First-principles data

| Compound | Symmetry | Case | Method | Result | lab value |
|---|---|---|---|---|---|
| PtSnTe4 | P2/m | - | PBE+D3(BJ) | electronic DOS in a window of about ±0.2 eV centered on the Fermi energy 0.374 states/eV per atom | - |
| ordered Cd0.5Zn0.5 | P-6m2 | - | PW91 | electronic DOS in a window of about ±0.2 eV centered on the Fermi energy 0.269 states/eV per atom; mean Fermi speed 12.29 10⁵ m/s | - |
| Se4VW | - | two-dimensional (2D) nanosheet | LDA | electronic DOS in a window of about ±0.2 eV centered on the Fermi energy 0.683 states/eV per atom | - |
| Mn3NNi | Pm-3m | - | LDA | electronic DOS in a window of about ±0.2 eV centered on the Fermi energy 1.332 states/eV per atom; highest spin magnetic moment among all atomic sites 0.000 Bohr magnetons; spin polarisation near the Fermi level -9.93 % | - |
| InSi | P63mc | - | LDA | electronic DOS in a window of about ±0.2 eV centered on the Fermi energy 0.438 states/eV per atom; mean Fermi speed 8.296 10⁵ m/s; total energy with respect to the I-4m2 structure 113.9 meV per atom | - |
| NiAs-type FeO | - | - | LDA | electronic DOS in a window of about ±0.2 eV centered on the Fermi energy 0.866 states/eV per atom; mean Fermi speed 1.771 10⁵ m/s; highest spin magnetic moment among all atomic sites 3.203 Bohr magnetons | FeO (Fm-3m): ordered moment = 4.03 μB (for Fe, for the composition Fe₀.₉₉O, at 8 K, by neutron diffraction, on a powder) |
| ordered Sn0.5Ge0.5 | P63/mmc | - | r2SCAN | electronic DOS in a window of about ±0.2 eV centered on the Fermi energy 0.501 states/eV per atom; VRH shear modulus G 20.63 GPa; VRH Young's modulus 55.38 GPa; total energy with respect to the P3m1 structure 210.6 meV per atom; ν_H 0.342; polycrystalline longitudinal sound velocity 3.611 km s⁻¹ | - |
| Ge3Mo | Pm-3n | - | SCAN | electronic DOS in a window of about ±0.2 eV centered on the Fermi energy 0.484 states/eV per atom | - |